Crystal & Space group & Theory & Volume per atom [Å^3/atom] & expt. \\
\hline
Ta$_2$Ti$_2$K$_4$O$_{11}$ & R-3m, no. 166 & r²SCAN+U & 14.5 & - \\
Bi$_4$Ba$_3$Te$_6$F$_6$ & R-3m, no. 166 & r²SCAN+rVV10 & 28.3 & - \\
RbBrCl$_2$ & I4/mcm, no. 140 & r²SCAN & 33.4 & - \\
HgMg$_3$Se$_4$ & P-43m, no. 215 & r²SCAN+rVV10 & 26.7 & - \\
Ti$_5$Se$_4$ & I4/m, no. 87 & r²SCAN & 18.2 & - \\
defect chalcopyrite CdGa2Te4 & I-4 & r²SCAN & 32.8 & volume 31.32 Å³/atom (diffraction) \\
Rh$_3$SrSi$_2$ & P6/mmm, no. 191 & r²SCAN & 16.7 & - \\
α-lead fluoride & Pnma, no. 62 & r²SCAN & 16.0 & volume 15.91 Å³/atom (diffraction) \\
Co$_3$Sb$_2$O$_6$ & P-1, no. 2 & r²SCAN+U & 16.4 & - \\
CaRbSb & P4/nmm, no. 129 & PBE & 41.7 & - \\
BiAuNa$_2$ & Cmme, no. 67 & r²SCAN & 27.8 & - \\
trirutile-type lithium hexafluorotitanate & - & HSE06 & 10.8 & volume 10.64 Å³/atom (diffraction) \\
NiFe5O6F2 & R-3m & r²SCAN & 10.8 & - \\
VNiBaS$_3$ & Cmcm, no. 63 & r²SCAN & 19.9 & - \\
AlRe$_5$HfLu$_2$ & C2/c, no. 15 & r²SCAN & 17.6 & - \\
RuSF$_3$ & Cc, no. 9 & r²SCAN & 14.8 & - \\
Lu6O7S2 & P-3m1 & r²SCAN & 14.4 & - \\
NiZrGe & P6$_3$mc, no. 186 & r²SCAN & 15.9 & - \\
Pt$_3$Nb$_5$B & P6$_3$/mcm, no. 193 & PBE & 16.0 & - \\
KCo4S4 & I4/m & r²SCAN & 18.6 & - \\
SnY$_3$Br$_5$ & C2/m, no. 12 & r²SCAN+rVV10 & 32.2 & - \\
La4Y2OsCd2 & Immm & r²SCAN & 30.7 & - \\
PbRb$_2$O$_2$F$_2$ & Pbam, no. 55 & r²SCAN & 18.9 & - \\
GaInTe$_2$ & Cmc2$_1$, no. 36 & r²SCAN & 34.7 & - \\